Calculated properties

Gd2O3 in Ia-3; LAK; cell parameter a 10.903 Å [measured: a = 10.812 Å (C-rare earth (bixbyite), not the stable form)]
Ti$_3$AlC$_2$ MAX phase; optB86b-vdW; c$_{33}$ 301 GPa; c$_{44}$ 123 GPa; c$_{66}$ 142 GPa
Ir3Ge7-type Mo$_3$Sb$_7$; PBE; spin magnetic moment of Mo 0.00 Bohr magnetons
hauerite (MnS2) in Pa-3; r2SCAN+D4; effective isotropic shear modulus μ 40.6 GPa; isotropic Young's modulus 102 GPa; ν$_{iso}$ 0.250; c$_{11}$ 127 GPa; c$_{12}$ 37.9 GPa; c$_{13}$ 37.9 GPa
chalcopyrite CuGaS2 in I-42d; PBE; formation energy from the elements -0.58 eV atom⁻¹
Sr3Cr2O8 in R-3m; LDA; cell parameter a 5.422 Å; cell parameter along the c axis 19.898 Å [measured: a = 5.572, c = 20.172 Å (trigonal R-3m, 300 K, powder XRD)]
Al; LAK; effective isotropic shear modulus μ 47.3 GPa; isotropic Young's modulus 122 GPa; ν$_{iso}$ 0.291; c$_{11}$ 153 GPa; c$_{12}$ 69.2 GPa; c$_{13}$ 69.2 GPa [measured: shear modulus 25 GPa, Young's modulus 70 GPa (thin rod), Poisson's ratio 0.33 (fcc), C11 106.8 GPa (fcc, 298 K), C12 60.7 GPa (fcc, single crystal)]
half-Heusler LaPdBi; r2SCAN; effective isotropic shear modulus μ 34.7 GPa; isotropic Young's modulus 90.4 GPa; ν$_{iso}$ 0.302; c$_{11}$ 134 GPa; c$_{12}$ 47.1 GPa; c$_{13}$ 47.1 GPa [measured: Young's modulus 83 GPa (half-Heusler, polycrystal, PEM)]
Mn3O4 in I41/amd; HSE06, Reuss's bound, as under hydrostatic pressure; compression modulus 136 GPa [measured: bulk modulus 137.4 GPa]
HgSb$_4$S$_8$ in C2/c; HSE06+D3; formation energy from the elements -0.28 eV atom⁻¹
PdCrO$_2$ delafossite; r2SCANh, Reuss's bound, as under hydrostatic pressure; compression modulus 184 GPa
skutterudite LaRu$_4$Sb$_{12}$; PBE+D3; cell parameter a 9.278 Å [measured: a = 9.27 Å (filled skutterudite)]
CoPS3 in C2/m; r2SCAN+D3 (remark: D3 may have made this false); cell parameter a 5.861 Å; b-axis lattice constant 10.194 Å; cell parameter along the c axis 6.589 Å; beta 107.49 deg [measured: a = 5.901 Å (on the paper's own axes)]
scacchite (MnCl$_2$) in R-3m; optB88-vdW; formation energy from the elements -1.31 eV atom⁻¹ [measured: formation enthalpy -481.3 kJ/mol (298 K)]
fergusonite LaNbO$_4$ in C2/c; RPBE; formation energy from the elements -3.01 eV atom⁻¹
Tl$_2$CdSnSe$_4$ in I-42m; rev-vdW-DF2; volume 28.2 Å³ per atom